First-principles data

[revTPSS] Hf3S3TeSe2, two-dimensional structure: ionization energy = 5.50 eV
[GGA-PBEsol] (100) t-HfO2 surface, t_film = 5.3 Å: ionization energy = 4.60 eV
[HSE] (11-20) HgCdTe2 surface (space group No. 156), t_film = 9.2 Å: ionization energy = 5.66 eV
[HSE] (110) CdTe surface, t_film = 4.7 Å: ionization energy = 5.92 eV; vs observed: ionisation energy 5.8 eV ((110) face)
[GGA-PBE] (110) zincblende BAs surface, t_film = 15.3 Å: ionization energy = 5.08 eV
[GGA-PBE] (001) tetragonal scheelite VBiO4 surface, t_film = 8.7 Å: ionization energy = 7.15 eV
[PBE+D3(BJ)] GaInSe2 (space group No. 160), two-dimensional structure, 4 ML (remark: doubtful): ionization energy = 4.96 eV
[LDA] PtZrS2Se2 (space group No. 6), two-dimensional structure, 1L nanosheet (remark: doubtful): ionization energy = 5.64 eV